In experiments on unstrained CdGa2S4 (thiogallate, I-4), the smallest direct gap is 3.25 eV (300 K, forbidden transition, optical). With HSE06@PBE, we obtain for defect chalcopyrite cadmium gallium sulfide (uniaxially strained by -1.5% along [100]) a calculated smallest valence-to-conduction band gap at the same k-point of 3.136 eV. With PBE, we obtain for Nb2Ta2TiN5 (R3m, #160) (pressure: 8 GPa) a N(E) within ~0.2 eV of E_F of 0.444 states/eV per atom. With PBE, we obtain for PtNiSi (F-43m) an atomic volume of 15 Å³/atom. With r2SCAN, we obtain for Pb3C2Ge (I-4m2, #119) (remark: doubtful: it includes the strain energy of another functional's geometry) an E_f of 1.1 eV/atom. In experiments on TiC (Fm-3m), the longitudinal speed of sound is 10.12 km/s (ceramic, ultrasonic pulse-echo), the transverse speed of sound is 6.1 km/s (ceramic, 96% dense, pulse-echo ultrasonic) and the Debye temperature is 935 K (300 K). Calculations on rock-salt titanium(IV) carbide (Fm-3m, #225) with MACE-MPA-0 (machine-learned potential) yield a longitudinal sound speed in the polycrystalline material of 10.57 km s⁻¹, a transverse wave speed c_T in a polycrystalline solid of 6.458 km s⁻¹ and a θ_D^el of 980.2 K. With PBEsol, we obtain for Fe4BaKAs4 (C2/m, #12) (ε_biax = +1.5% in the (100) plane) an atomic volume of 19 Å³/atom. With r2SCAN, we obtain for ScInN2 (P-3m1) a calculated smallest valence-to-conduction band gap at the same k-point of 1.568 eV. Calculations on magnesium metasilicate ilmenite (uniaxially strained by +2% along [0001]) with r2SCAN+rVV10 yield a strain energy E_s of 3.825 meV per atom and an applied uniaxial stress (σ > 0 for tension) of 6.973 GPa. With LDA, we obtain for PtCu2 (Immm) an E_f of -0.1 eV/atom. With PBEsol, we obtain for marcasite-type osmium diphosphide (Pnnm, #58) a θ_D^el of 557.9 K. With vdW-DF-cx, we obtain for GaIn3Se6 (R3, #146) an E_f of -0.5 eV/atom. With r2SCAN+D3(BJ), we obtain for MoWS2Se2 (Cm, #8) (ε_biax = +0.75% in the (100) plane) a hole effective mass (harmonic mean over directions) of 0.740 mₑ, a strain energy E_s of 1.641 meV per atom and a direction-averaged in-plane stress σ_ip (positive for tension) of 1.916 GPa. Calculations on a sheet of ReSeTe with PBE yield a N(E) within ~0.2 eV of E_F of 0.776 states/eV per atom. With r2SCAN, we obtain for Rb2Mn2CoO4 (C2/c) a net magnetization of 0.0 μB/atom. Experiment gives AuTi (orthorhombic Pmma) an ordered moment of 0.15 μB (for Ti, neutron diffraction). With TPSS, we obtain for B2 AuTi (Pm-3m, #221) a N(E) within ~0.2 eV of E_F of 1.028 states/eV per atom, an average v_F of 2.952 10⁵ m/s, a spin polarization around the Fermi energy of 16.95 % and a largest local spin magnetic moment μ_spin of 0.760 μB. With PET-OMAD-S (machine-learned potential), we obtain for LaSb2As3 (P-6m2, #187) (ε_biax = +0.75% in the (10-10) plane) an atomic volume of 26 Å³/atom.